Calculations on MnFe11Pt4Pd2Ni2 in I4mm, No. 107 with DFT (PBEsol) yield an E_form of -0.04 eV/atom.
With rMS-RPBEl, we obtain for PtCu3 in Pm-3m, No. 221 a mean density of states in a window of roughly ±0.4 eV centred on EF of 0.513 states/eV per atom.
With r2SCAN meta-GGA, we obtain for a tin-for-iridium substitution (Sn_Ir) in FeIr3 in Pm-3m, No. 221 (on 1 of 24 sublattice sites) a mean density of states in a window of roughly ±0.4 eV centred on EF of 0.838 states/eV per atom, a spin polarization near EF of 19.86 % and a highest spin magnetic moment among all atomic sites of 3.306 μ_B.
With DFT (PBEsol), we obtain for a (100) slab of Zr4PtCu (≈10 Å thick, Zr → Nb substitution at the outermost Zr sites) an electron work function of 4.07 eV.
With TM, we obtain for the thortveitite-type scandium digermanate (110) surface (10.3 Å thick film) a conduction band minimum below the vacuum level of 3.41 eV.
With r2SCAN meta-GGA, we obtain for a neutral iridium vacancy (V_Ir) (site 2 of 3) in Ir3RhAl6 in P3m1, No. 156 (supercell of 30 atoms) an average nearest-neighbor outward relaxation at the defect site of 0.047 angstrom and a maximum change in position of a host atom of 0.212 angstrom.
With DFT (PBEsol), we obtain for a nickel-for-copper substitution (Ni_Cu) in Ti3Cu2O in P4132, No. 213 (on 1 of 8 sublattice sites) a mean density of states in a window of roughly ±0.4 eV centred on EF of 0.930 states/eV per atom.
With HSE06 hybrid DFT, we obtain for the (110) surface of HfTiSe4 in Imma (10.3 Å film) a theoretical E_gap of 0.98 eV.
With PET-OMat-S (machine-learned potential), we obtain for MnPtF6 in R-3, No. 148 (remark: not the ground state) an atomic volume of 14.4 A^3/atom. Experiment gives it a volume of 13.30 Å³/atom (diffraction).
Calculations on a (001) slab of Ag4Cu (~9 Å thick ({111} of the parent cubic lattice), outermost Ag replaced by Au) with r2SCAN meta-GGA yield a theoretical E_gap of 0.00 eV.
With DFT-LDA, we obtain for the UPt3 (0001) surface in P63/mmc, No. 194 (7.4 Å thick film) a mean density of states in a window of roughly ±0.2 eV centred on EF of 1.888 states/eV per atom, a spin polarization near EF of 84.13 % and a highest spin magnetic moment among all atomic sites of 1.542 μ_B.
Calculations on the NbPd (110) surface in P4/mmm, No. 123 (5.9 Å thick film) with PBEsol+DMFT yield a highest long-lived on-site d-electron moment in the paramagnetic (PM) phase of 0.203 μ_B, a maximum instantaneous local moment of a d shell of 1.825 μ_B and a quasiparticle mass enhancement 1/Z of 1.175.